Calculated properties

GGA-PBEsol gives CaRh3Ge2 in P6/mmm a calculated electronic band gap of 0.0 eV.

GGA-PBEsol predicts that NdSb2O4Cl in P4/mmm has a volume per atom of 16 Å3/atom.

HSEsol gives an atomically thin sheet of VCl3 (lattice fixed to that of TiCl3) an E_vac − E_CBM of 5.5 eV.

r²SCAN gives InNiGaF6 in P312 (remark: doubtful: two programs disagree under PBEsol) a harmonic mean of the directional hole effective masses of 1.497 m0.

When unstrained Cu2ZnSnS4 (I-4) is measured, the volume is 20.02 Å³/atom (293 K, diffraction). GGA-PBEsol predicts that Cu2ZnSnS4 in Ama2 (+0.8% [100] uniaxial strain) has a volume per atom of 20 Å3/atom.

PET-OMat-S (machine-learned potential) gives IrNi2Sn in P4/mmm a ΔE_f of -0.1 eV/atom.

HSE predicts that Ta6WPd in I4/mmm has a ΔE_f of -0.1 eV/atom.

PET-OMAD-S (machine-learned potential) predicts that Ba2TlVO6 in R-3 (remark: doubtful: the cell is unstable against strain in DFT) has an isotropic shear modulus μ (Hill approximation) of 23.94 GPa, a Hill-averaged Young's modulus of 67.82 GPa, a C11 of 167.8 GPa, a C12 of 136.8 GPa, a C13 of 99.00 GPa and a C33 of 210.8 GPa.